Calculated properties

With GFN1-xTB (tight binding), we obtain for In6GaP7 (space group R3m) a mean atomic volume of 26 A^3/atom.
With vdW-DF-cx, we obtain for SiH₃Cl (space group Cmc2₁, No. 36) (at 4 GPa) a mean atomic volume of 12 A^3/atom.
With HSE06, we obtain for Zr₄CdGa (space group I422, No. 97) (+2% uniaxial strain along [110]) a mean atomic volume of 22 A^3/atom.
Calculations on La₂Hf₂O₇ (space group C2/m, No. 12) with MACE-MPA-0 (machine-learned potential) yield a mean atomic volume of 18 A^3/atom.
With r²SCAN, we obtain for PtAl₆Ge₂ (space group P6̄2m, No. 189) a mean atomic volume of 17 A^3/atom.
With r²SCAN, we obtain for Cs3RbBr8 (space group Cm) a mean atomic volume of 46 A^3/atom.
Experimentally, unstrained PtS (P42/mmc) has a volume of 18.36 Å³/atom (diffraction). With r²SCAN, we obtain for PtS (space group P42/mmc) (-0.5% uniaxial strain along [100]) a mean atomic volume of 19 A^3/atom.
Calculations on ScIr₂Ga (space group Fm3̄m, No. 225) (+2% biaxial strain in the (110) plane) with r²SCAN yield a mean atomic volume of 15 A^3/atom.
Calculations on Ga₄NAs₂Sb (space group I4̄2m, No. 121) (at 1.5 GPa) with GGA-PBEsol yield a mean atomic volume of 20 A^3/atom.
Calculations on Ag₂SnSSe₂ (space group Cmc2₁, No. 36) with GGA-PBEsol yield a mean atomic volume of 26 A^3/atom.
Calculations on Sc₄SiSe₃ (space group I4/mmm, No. 139) with PET-OMAD-S (machine-learned potential) yield a mean atomic volume of 20 A^3/atom.
With GGA-PBEsol, we obtain for ScSbTe (space group P4/nmm, No. 129) a mean atomic volume of 26 A^3/atom.
Calculations on ScTlSnBr₆ (space group P312, No. 149) (-0.75% uniaxial strain along [1-100]) with r²SCAN yield a mean atomic volume of 36 A^3/atom.
Calculations on K₂CdGeS₄ (space group I4̄, No. 82) with SevenNet-0+D3(BJ) (machine-learned potential) yield a mean atomic volume of 26 A^3/atom.
With PET-OMat-S+D3(BJ) (machine-learned potential), we obtain for Na₂ThCl₆ (space group P3̄1m, No. 162) a mean atomic volume of 28 A^3/atom.
In the lab, unstrained Sb2Se3 (Pnma) shows a volume of 27.09 Å³/atom (diffraction). With r2SCAN+D3(BJ), we obtain for orthorhombic Sb2Se3 (space group Pnma) (+2% uniaxial strain along [001]) a mean atomic volume of 28 A^3/atom.